Simulation summary

When Hg8S6TeSe in Pm is calculated with DFT (LDA) (remark: doubtful: it includes the strain energy of another functional's geometry), the enthalpy of formation is -0.2 eV/atom.
We ran DFT-r2SCAN on orthorhombic K2BaIrO5 in Immm (P = 4 GPa) and found that its lattice constant a is 3.811 angstrom, its length of lattice vector b is 5.817 angstrom, its unit-cell edge length c is 12.32 angstrom, its density is 5.933 g/cc, its mean nearest-neighbour distance is 2.172 angstrom and its smallest first-neighbour distance of iridium is 1.905 angstrom.
When Pt7Co4 in P-1 is calculated with DFT (LDA), the spin polarization P close to the Fermi level is -44.87 % and the maximum spin magnetic moment on a single atom is 1.903 Bohr magnetons.
We ran optB88-vdW on MnRh2Ga4 in P4/mmm and found that its N(E) within ~0.4 eV of EF is 0.517 states/eV per atom and its maximum spin magnetic moment on a single atom is 2.482 Bohr magnetons.
We ran DFT-PBEsol on trigonal Sc2CuInO5 in P3m1 (P = 3 GPa) and found that its mean atomic volume is 12 Å^3/atom.
When orthorhombic NbB4 in Immm is calculated with RPA@PBEsol (remark: doubtful: it includes the strain energy of another functional's geometry), the enthalpy of formation is -0.1 eV/atom.
When Sn2As2Te5 in P-3m1 is calculated with DFT (LDA) (remark: doubtful: the gap is so narrow that the bands may be inverted), the harmonic average of the effective mass of holes over crystal directions is 0.055 m_0.
When rhombohedral ordered Al0.5In0.5S in R-3m is calculated with DFT-r2SCAN, the elastic stiffness coefficient c33 is 121.2 GPa, the elastic stiffness coefficient c44 is 12.80 GPa, the Voigt-Reuss-Hill Poisson ratio ν_VRH is 0.326, the aggregate compressional wave velocity VP is 4.772 km/s, the transverse elastic wave velocity in the polycrystal is 2.426 km/s and the Debye temperature derived from elastic moduli is 296.3 K.
When orthorhombic Ir2Co3Rh in Pmm2 is calculated with DFT-r2SCAN, the N(E) within ~0.2 eV of EF is 1.127 states/eV per atom, the spin polarization P close to the Fermi level is -27.06 % and the maximum spin magnetic moment on a single atom is 2.087 Bohr magnetons.
We ran DFT-PBEsol on C14 TaCo2 in P63/mmc (+3.6% biaxial strain in the (10-10) plane, other dimensions held) and found that its N(E) within ~0.4 eV of EF is 1.559 states/eV per atom, its strain energy Es is 56.09 meV/atom and its average in-plane stress (tensile positive) is 18.93 GPa.
When NbSSe in P3m1 (on the lattice of MoSSe) is calculated with r2SCAN+D3(BJ), the mean nearest-neighbour distance is 2.494 angstrom and the mean Nb-site bond distance (CN = 6) is 2.501 angstrom.
When Ti3MoAl2 in Cmmm is calculated with SevenNet-l3i5 (machine-learned potential), the mean atomic volume is 16 Å^3/atom.
We ran DFT-HSE06 on Sc2CoIn8 in P4/mmm and found that its calculated bandgap energy is 0.0 eV.
When Ni2AuSn in F-43m (on the lattice of Ni2CuSn) is calculated with DFT (LDA), the N(E) within ~0.2 eV of EF is 0.495 states/eV per atom, the mean Fermi velocity ⟨vF⟩ is 6.971 10⁵ m/s and the maximum spin magnetic moment on a single atom is 0.000 Bohr magnetons.
When orthorhombic MnFe2B4 in Immm is calculated with DFT (LDA) (remark: doubtful), the MCA energy (positive for easy-axis anisotropy) is 0.031 meV/atom, the magnetocrystalline anisotropy energy per unit volume (positive values favor an easy axis) is 0.678 MJ/m³ and the atomic orbital magnetic moment (most magnetic element) is -0.008 Bohr magnetons.
When tetragonal Pt2Si3 in P-4c2 is calculated with DFT-r2SCAN, the enthalpy of formation is -0.2 eV/atom.
We ran DFT (LDA) on cubic ordered Sc0.75In0.25N in Pm-3m (+1% (001) biaxial strain) and found that its calculated bandgap energy is 0.3 eV.
When orthorhombic MoWCo4Ni2 in Cmmm (+2.4% (010) biaxial strain) is calculated with EAM (force field) (remark: doubtful: it relaxed to a cell whose proportions differ from the given one's by over 8%), the strain energy Es is 4.610 meV/atom and the average in-plane stress (tensile positive) is 2.005 GPa.
We ran DFT (LDA) on ScPtNS in P4/mmm and found that its enthalpy of formation is -0.8 eV/atom.
When tetragonal Sc3Co2Zn in P4/mmm is calculated with DFT-PBEsol (remark: not the ground state; doubtful; without LO-TO splitting), the highest Γ-point phonon frequency is 288 1/cm.
We ran r2SCAN+rVV10 on L10 PtFe (-0.8% (001) biaxial strain) (remark: not the ground state) and found that its N(E) within ~0.4 eV of EF is 0.869 states/eV per atom, its maximum spin magnetic moment on a single atom is 3.313 Bohr magnetons, its strain energy Es is 1.715 meV/atom and its average in-plane stress (tensile positive) is -2.345 GPa. In experiments on PtFe (P4/mmm), the ordered moment is 2.8 μB (for Fe, by neutron diffraction, on a bulk sample).
We ran SevenNet-l3i5 (machine-learned potential) on tetragonal VCrIr6 in P4/mmm and found that its modulus of rigidity (Hill average) is 168.7 GPa, its Hill-averaged Young's modulus is 431.7 GPa, its elastic stiffness coefficient c11 is 585.7 GPa, its elastic stiffness coefficient c12 is 141.9 GPa, its elastic stiffness coefficient c13 is 250.1 GPa and its elastic stiffness coefficient c33 is 481.9 GPa.
We ran r2SCAN0+SOC on tetragonal NaCuGa2Te4 in I-42m and found that its calculated bandgap energy is 1.2 eV.
We ran DFT-PBEsol on tetragonal AlAs in I4/mmm and found that its enthalpy of formation is -0.2 eV/atom. When AlAs (F-43m) is measured, the formation enthalpy is -27.8 kcal/mol (298 K).